Calculated properties

Compound	Space group	System	Theory	Result	lab value
TiTaCN	R3m	-	r2SCAN	volume 10.4 Å³/atom	-
CsCl-type TmMg	-	-	r2SCAN	volume 26.3 Å³/atom	volume 26.24 Å³/atom (diffraction)
CsNbW2O9	Cmm2	-	HSE06	theoretical band-gap energy 3.74 eV	-
CsAlSiSe₄	I4̄	-	r2SCAN+rVV10	formation energy -1.05 eV/atom	-
pyrite-type ruthenium ditelluride	-	temperature: 300	r2SCAN	four-phonon scattering fraction for heat-carrying modes at 300 K from the Boltzmann transport equation with r2SCAN 5 %; mean free path above which phonons carry half of the heat at 300 K (Boltzmann transport, r²SCAN) 58.4 nm	-
Zr₇Zn	Fmm2	-	PBEsol	magnetization M 0.00 μB/atom	-
bismuth orthotantalate (BiTaO₄)	C2/c	-	r2SCAN	formation energy -2.42 eV/atom	-
YPt2Al2	I4/mmm	-	PBE	calculated density 9.43 g/cm³; energy above the convex hull of competing phases -11 meV per atom; atomization energy per atom 5.54 eV/atom; density of states at the Fermi level 0.54 per eV per atom	-